DFT results

Formula; Space group; Case; Method; Remark; Result; expt.
ZrTiAs₂TeSe; No. 44; -; r2SCAN meta-GGA; -; "lattice constant a 3.619 Å; lattice constant b 5.291 Å; lattice constant c 12.93 Å; density 6.647 g/cm³; mean distance to the nearest neighbour 2.703 Å; mean distance from Te to its 4 nearest neighbours 2.837 Å"; -
MnCo₂Al₄; No. 166; -; DFT (PBEsol); -; "lattice constant a 4.054 Å; lattice constant c 19.24 Å"; -
orthorhombic InS; Pnnm; -; DFT (PBEsol); -; "lattice constant a 4.366 Å; lattice constant b 10.70 Å; lattice constant c 3.949 Å"; a = 4.443, b = 10.642, c = 3.94 Å (diffraction, on the paper's own axes)
Fe3Pd13; Amm2; -; r2SCAN meta-GGA; -; "lattice constant a 7.691 Å; lattice constant b 7.660 Å; lattice constant c 7.910 Å"; -
Hg₆SSe₂Te₃; No. 1; Te-site P (site 1 of 3), 1 in 9; r2SCAN meta-GGA; -; "lattice constant a 4.416 Å; lattice constant b 8.874 Å; lattice constant c 10.01 Å; mean distance from the doped site to its 4 nearest neighbours 2.464 Å; change in volume per atom -2.176 %"; -
LaTl₅Te₄; No. 12; -; HSE06 hybrid DFT; -; "lattice constant a 20.98 Å; lattice constant b 4.690 Å; lattice constant c 8.229 Å; density 7.149 g/cm³; mean distance to the nearest neighbour 3.234 Å; β of the conventional cell 106.5 °"; -
Ba₂ZnO₃; No. 15; Ba-site Cs (site 1 of 2), 1 in 8; r2SCAN meta-GGA; -; "lattice constant a 5.811 Å; lattice constant b 11.51 Å; lattice constant c 12.75 Å; mean distance from the doped site to its 6 nearest neighbours 2.980 Å; change in volume per atom 1.959 %"; -
Li5CuO4; P-1; -; HSE06 hybrid DFT; -; "lattice constant a 3.417 Å; lattice constant b 4.843 Å; lattice constant c 5.504 Å; density 3.058 g/cm³; mean distance to the nearest neighbour 1.884 Å; shortest distance between two atoms 1.840 Å"; -
RuWO₅; No. 51; -; r2SCAN meta-GGA; -; "lattice constant a 3.852 Å; lattice constant b 3.726 Å; lattice constant c 12.63 Å; density 6.686 g/cm³; mean distance to the nearest neighbour 1.857 Å; shortest distance between two atoms 1.729 Å"; -
MoSi2-type Au₂Al; No. 139; -; r2SCAN meta-GGA; -; "lattice constant a 3.344 Å; lattice constant c 8.791 Å; density 14.22 g/cm³; mean distance to the nearest neighbour 2.735 Å; shortest distance between two atoms 2.735 Å"; -
ordered ZnS₀.₁₂₅Se₀.₈₇₅; No. 160; -; r2SCAN meta-GGA; -; "lattice constant a 3.982 Å; lattice constant c 78.04 Å"; -
Ca₈Sb₅Te; No. 82; Sb-site As (site 1 of 2), 1 in 10; r2SCAN meta-GGA; -; "lattice constant a 9.413 Å; lattice constant c 9.473 Å; mean distance from the doped site to its 8 nearest neighbours 3.172 Å; change in volume per atom -1.366 %"; -
YTi₂Ga₂; No. 139; -; r2SCAN meta-GGA; -; "lattice constant a 4.041 Å; lattice constant c 12.03 Å; density 5.479 g/cm³; mean distance to the nearest neighbour 2.684 Å; shortest distance between two atoms 2.465 Å"; -
In₂Ga₄P₅As; No. 146; -; r2SCAN meta-GGA; -; "lattice constant a 6.885 Å; lattice constant c 19.64 Å"; -
TaIrAl₂; No. 123; Al-site Pb, 1 in 16; r2SCAN meta-GGA; -; "lattice constant a 2.932 Å; lattice constant c 7.111 Å; mean distance from the doped site to its 13 nearest neighbours 2.904 Å; change in volume per atom 2.143 %"; -
rhombohedral perovskite LaGaO₃; -; Ga-site Pb, 1 in 8; r2SCAN meta-GGA; -; "lattice constant a 5.617 Å; lattice constant c 13.54 Å; mean distance from the doped site to its 6 nearest neighbours 2.235 Å; change in volume per atom 4.658 %"; -
Mg2Pd5Al; Pbam; Cd substituting for Mg, 1 in 8; r2SCAN meta-GGA; -; "lattice constant a 5.455 Å; lattice constant b 10.64 Å; lattice constant c 4.137 Å; mean distance from the doped site to its 12 nearest neighbours 2.826 Å; change in volume per atom 0.772 %"; -
Au₁₀Zn₂Bi; No. 2; -; DFT (PBEsol); -; "lattice constant a 5.456 Å; lattice constant b 6.920 Å; lattice constant c 7.223 Å"; -
SrV₃O₇; No. 59; O-site Cl (2-fold site), 1 in 28; HSE06 hybrid DFT; -; "lattice constant a 5.311 Å; lattice constant b 10.42 Å; lattice constant c 5.722 Å; mean distance from the doped site to its nearest neighbour 2.265 Å; change in volume per atom 2.893 %"; -
Y6Mn2Al2PS13; P1; -; r2SCAN meta-GGA; not the ground state; "lattice constant a 6.156 Å; lattice constant b 9.647 Å; lattice constant c 9.671 Å"; -
Hf₂VSnS₈; No. 10; -; r2SCAN+D3(BJ); -; "lattice constant a 8.434 Å; lattice constant b 3.593 Å; lattice constant c 8.577 Å; density 5.009 g/cm³; mean distance to the nearest neighbour 2.462 Å; β of the conventional cell 92.89 °"; -
PtNi₂Cu₄; No. 160; Ni-site Fe (site 1 of 2), 12.5% Fe; DFT (PBEsol); -; "lattice constant a 2.581 Å; lattice constant c 43.08 Å; mean distance from the doped site to its 12 nearest neighbours 2.538 Å; change in volume per atom 0.482 %"; -
LaYZnAl; No. 216; -; r2SCAN meta-GGA; -; lattice constant a 7.398 Å; -
ScSe; P63/mmc; S substituting for Se (site 1 of 2), 1 in 16; r2SCAN meta-GGA; -; "lattice constant a 3.812 Å; lattice constant c 12.85 Å; mean distance from the doped site to its 6 nearest neighbours 2.520 Å; change in volume per atom -0.817 %"; -
W₃Si₅C₈; No. 8; -; r2SCAN meta-GGA; -; "lattice constant a 19.81 Å; lattice constant b 3.184 Å; lattice constant c 5.883 Å"; -
NiAs-type TiS; -; Ti-site In, 1 in 18; r2SCAN meta-GGA; -; "lattice constant a 3.285 Å; lattice constant c 6.497 Å; mean distance from the doped site to its 6 nearest neighbours 2.669 Å; change in volume per atom 2.373 %"; -
InGa₇Te₄S₄; No. 157; -; rVV10; -; "lattice constant a 6.843 Å; lattice constant c 32.66 Å"; -
Ru₂NiAg; No. 65; Ru-site In, 1 in 18; r2SCAN meta-GGA; -; "lattice constant a 5.176 Å; lattice constant b 8.141 Å; lattice constant c 2.644 Å; mean distance from the doped site to its 12 nearest neighbours 2.806 Å; change in volume per atom 1.796 %"; -
Sn₅Ge₇; No. 3; Ge-site In (site 4 of 4), 1 in 14; r2SCAN meta-GGA; -; "lattice constant a 6.051 Å; lattice constant b 6.074 Å; lattice constant c 9.704 Å; mean distance from the doped site to its 4 nearest neighbours 2.700 Å; change in volume per atom 1.763 %"; -
C40 CrSi₂; No. 180; Cr-site Mo, 1 in 9; r2SCAN meta-GGA; -; "lattice constant a 4.396 Å; lattice constant c 6.345 Å; mean distance from the doped site to its 10 nearest neighbours 2.548 Å; change in volume per atom 1.875 %"; -
PtIn₆; No. 123; Pt-site Co, 1 in 4; r2SCAN meta-GGA; -; "lattice constant a 4.560 Å; lattice constant c 8.121 Å; mean distance from the doped site to its 8 nearest neighbours 2.693 Å; change in volume per atom -1.399 %"; -
chalcopyrite ZnSnAs2; I-42d; W substituting for Zn, 1 in 8; r2SCAN meta-GGA; -; "lattice constant a 5.885 Å; lattice constant c 11.80 Å; mean distance from the doped site to its 4 nearest neighbours 2.418 Å; change in volume per atom 0.948 %"; -